| Crystal | Space group | System | observed | Functional | Remark | Volume [Å^3/atom] |
|---|---|---|---|---|---|---|
| Al4P3As | R3m | +0.5% uniaxial strain along [11-20] | - | DFT (PBEsol) | - | 21 |
| ordered Hf0.5Ti0.5S2 | P-4m2, No. 115 | - | - | MACE-MPA-0 (machine-learned potential) | - | 19 |
| β′-AgZn | - | - | volume 15.72 Å³/atom (diffraction) | DFT (PBEsol) | - | 15 |
| KHg | P-1 | - | volume 36.73 Å³/atom (diffraction) | DFT (PBEsol) | - | 36 |
| TaGaCGe | P3m1, No. 156 | - | - | MACE-MPA-0 (machine-learned potential) | - | 17 |
| SiC3 | P-4m2, No. 115 | - | - | TPSS | - | 8 |
| Pd-In compound Pd2In | P63/mmc, No. 194 | P = 6 GPa | - | DFT (PBE) | - | 17 |
| NbW3S8 (niobium tungsten sulfide) | P-6m2, No. 187 | P = 0.5 GPa | - | PBE+D3(BJ) | - | 18 |
| In3P2Sb | C222 | - | - | DFT (PBEsol) | - | 29 |
| La-Ir compound LaIr3 | R-3m, No. 166 | P = 4 GPa | - | DFT (PBEsol) | - | 18 |
| Ga2AlAs3 (gallium aluminum arsenide) | I-4m2, No. 119 | - | - | DFT-LDA | - | 22 |
| Li3FeN2 | Ibam | at 4 GPa | - | RPBE | doubtful | 9 |
| CoIrSi2 (cobalt iridium silicide) | P21, No. 4 | - | - | DFT-LDA | - | 12 |
| GaAlP2 | P3m1 | - | - | DFT (PBE) | - | 21 |
| Hf2TiS6 (hafnium titanium sulfide) | P-3m1, No. 164 | - | - | rev-vdW-DF2 | - | 21 |
| ordered Si0.5Ge0.25Sn0.25 | R3m, No. 160 | (10-10) in-plane biaxial strain of -3% | - | DFT (PBE) | - | 24 |
| VHfCSi | R3m, No. 160 | - | - | revTPSS | - | 13 |
| Cd2Zn3S5 | R3m | - | - | DFT (PBEsol) | - | 21 |
| ZrVC2 (zirconium vanadium carbide) | C2/m, No. 12 | uniaxial [100] strain of +0.8% | - | r2SCAN meta-GGA | - | 11 |
| TaVN2 (tantalum vanadium nitride) | P3m1, No. 156 | - | - | DFT (PBEsol) | - | 12 |
| ordered AlAs0.5Sb0.5 | P-4m2, No. 115 | uniaxial [110] strain of -2% | - | PET-MAD-S 1.6 (machine-learned potential) | - | 26 |
| B4N3P | Pmm2, No. 25 | uniaxial [010] strain of +1.2% | - | DFT (PBEsol) | - | 7 |
| La2ZnTi3O10 (lanthanum zinc titanium oxide) | I-4m2, No. 119 | (001) in-plane biaxial strain of -0.5% | - | SevenNet-l3i5 (machine-learned potential) | - | 13 |
| Ag-In compound Ag3In4 | I4/mmm, No. 139 | - | - | PET-OMAD-S (machine-learned potential) | - | 21 |